DFT results

- AlLuZnTe4 in I-4, no. 82: AM05 formation energy -0.5 eV/atom
- In3Ga2NiLu3 in P-62m, no. 189: PET-OMat-S (machine-learned potential) bulk modulus 77 GPa
- Ni7Ta in Fm-3m, no. 225: PBEsol lowest optical phonon at the zone centre (negative if imaginary) 102.2 cm⁻¹
- WCuS2Se2 in P-3m1, no. 164: TM (remark: doubtful: it includes the strain energy of another functional's geometry) formation energy -0.1 eV/atom
- InAl4P2As3 in Imm2: OFR2 volume 23 Å³/atom
- AlZn2Co3 in I4/mmm, no. 139: PET-OMat-S (machine-learned potential) lowest optical phonon at the zone centre (negative if imaginary) 97.69 cm⁻¹
- MnNiCa3O6 in R-3c, no. 167, -3.6% biaxial strain parallel to (11-20): MACE-MPA-0 (machine-learned potential) (remark: not the ground state) volume 11 Å³/atom
- NiMnSrSi2 in C2, no. 5, in the unit cell of SrMnNiGe2: HSE06 computed band gap 0.0 eV
- OsBa2As2 in I4/mmm, no. 139: r2SCAN density of states within about 0.2 eV of the Fermi level 0.457 states/eV per atom, spin polarisation near the Fermi level -37.88 %, largest spin moment on one atom 0.425 μB
- B2SbAs in Cm, no. 8, Cm ordering, 50% unlike pairs: HSE06 formation energy 0.2 eV/atom
- HfLi2F6 in P-31m, no. 162, pressurized to 6 GPa: LDA mean electronic relative permittivity 2.389, long-wavelength refractive index (mean over directions) 1.546, birefringence (extraordinary less ordinary index) 0.004
- Pb4SSe2Te in C2/m, no. 12, +1.5% equibiaxial strain in (001), other strain components zero: r2SCAN mean distance to the nearest neighbour 3.097 Å, shortest distance from S to its first shell of neighbours 3.071 Å, longest distance from S to its first shell of neighbours 3.081 Å
- Hf2SnSrO6 in R3, no. 146: r2SCAN (remark: doubtful) electron effective mass 1.23 m_e
- Cd5IrFe4 in P4/mmm, no. 123: SevenNet-l3i5 (machine-learned potential) elastic constant C11 127.6 GPa, elastic constant C12 152.9 GPa, elastic constant C13 114.3 GPa, elastic constant C33 157.5 GPa, elastic constant C44 63.27 GPa
- Sn2Co4Mo3 in P-3m1, no. 164: HSE06 density of states within about 0.2 eV of the Fermi level 0.379 states/eV per atom, spin polarisation near the Fermi level 32.32 %, largest spin moment on one atom 1.857 μB
- Ga4Se3S in P1, no. 1, Cm ordering, 39% unlike pairs: HSE06+D3 computed band gap 2.1 eV
- LaAlF6 in Fm-3m, -1% uniaxial strain along [110]: HSE06 computed smallest direct gap 9.275 eV, energy relative to the unstrained cell 0.274 meV/atom, uniaxial stress, positive in tension -0.490 GPa
- HgPb3Te4 in P4/mmm, no. 123, pressurized to 6 GPa: SCAN reflectance at 589 nm 67.04 %, extinction coefficient at 589 nm 4.862, refractive index at 193 nm 1.204, extinction coefficient at 193 nm 1.417
- CdZn2Y2 in P4/mbm, no. 127: r2SCAN formation energy -0.4 eV/atom
- Sr2Fe2BiPN in Cm: PBEsol density of states within about 0.2 eV of the Fermi level 0.602 states/eV per atom, spin polarisation near the Fermi level -4.51 %, largest spin moment on one atom 1.351 μB
- Ag2CdHg3Ga2S8 in P1, at 8 GPa: r2SCAN density 6.646 g/cm³, mean distance to the nearest neighbour 2.311 Å, mean distance from the Hg site to its 4 nearest neighbours 2.515 Å
- NiPt2Pd3Fe2 in Amm2, no. 38, uniaxial strain ∥ [010]: -1.5%: PBEsol lattice constant a 2.686 Å, lattice constant b 5.293 Å, lattice constant c 15.12 Å, density 13.60 g/cm³, mean distance to the nearest neighbour 2.573 Å, shortest distance from Fe to its first shell of neighbours 2.520 Å
- TaNb5P6 in R3: PET-OMat-S (machine-learned potential) lowest optical phonon at the zone centre (negative if imaginary) -83.07 cm⁻¹
- Al3Au4La in P4/mmm, no. 123: PET-OMat-S (machine-learned potential) formation energy -0.6 eV/atom
- GaAlNb6C2 in Amm2, no. 38, +2% biaxial strain parallel to (010): PET-OMat-S (machine-learned potential) energy relative to the unstrained cell 8.454 meV/atom, mean in-plane stress, positive in tension 4.437 GPa
- Mg2GeO4 in C2/m, no. 12, in the unit cell of Mg2SnO4: HSE06 extinction coefficient at 589 nm 0.000
- BiBa4O6 in R-3c, no. 167, +2.4% biaxial strain parallel to (10-10): r2SCAN lattice constant c 13.29 Å, density 6.584 g/cm³, mean distance to the nearest neighbour 2.464 Å, shortest distance from O to its first shell of neighbours 2.286 Å, longest distance from O to its first shell of neighbours 2.300 Å, strain normal to the (10-10) plane -2.253 %
- Sn2VTaSe8 in P-1, no. 2: optB86b-vdW (remark: doubtful: it includes the strain energy of another functional's geometry) formation energy -0.5 eV/atom
- Ag3PO4 in Pnma: MACE-MPA-0 (machine-learned potential) volume 15 Å³/atom [lab value: Ag3PO4 (P-43n): volume 13.68 Å³/atom (diffraction)]
- SbNiO3 in Pnma: PET-OMat-S (machine-learned potential) (remark: not the ground state) lowest optical phonon at the zone centre (negative if imaginary) -411.7 cm⁻¹
- PdMoTi2 in P4/mmm, no. 123: MACE-MPA-0 (machine-learned potential) bulk modulus 154 GPa
- AgSrTeBr in P4/nmm, no. 129, in the unit cell of SrAgTeCl: HSE06 (remark: doubtful: two programs disagree under PBEsol) electron effective mass 0.21 m_e